Calculated properties

Task: estimate the GGA-PBE result for SnGe4STe4 in R3m.
Answer: mean atomic volume 28 Å³ per atom

Experimentally, CuTi (P4/nmm) has a volume of 14.22 Å³/atom (diffraction).
Task: estimate the EAM (force field) result for γ-CuTi.
Answer: mean atomic volume 15 Å³ per atom

In the lab, HfRh3 (Pm-3m) shows a volume of 14.96 Å³/atom (diffraction).
Q: What does GGA-PBE give for HfRh3 in Pm-3m?
A: The mean atomic volume is 15 Å³ per atom.

Q: What does MACE-MPA-0 (machine-learned potential) give for In2CuAu in P-3m1?
A: The mean atomic volume is 21 Å³ per atom.

Task: estimate the GGA-PBE result for CoMoSi in F-43m.
Answer: mean atomic volume 14 Å³ per atom

Task: estimate the RPBE result for NbV2C3 in P-3m1.
Answer: mean atomic volume 10 Å³ per atom

Q: What does optB88-vdW give for Te5S3 in Pm-3m?
A: The mean atomic volume is 28 Å³ per atom.

Measurements on CaAg (Cmcm) find a volume of 27.05 Å³/atom (diffraction).
Q: What does PET-OMat-S (machine-learned potential) give for CaAg in P4/mmm?
A: The mean atomic volume is 26 Å³ per atom.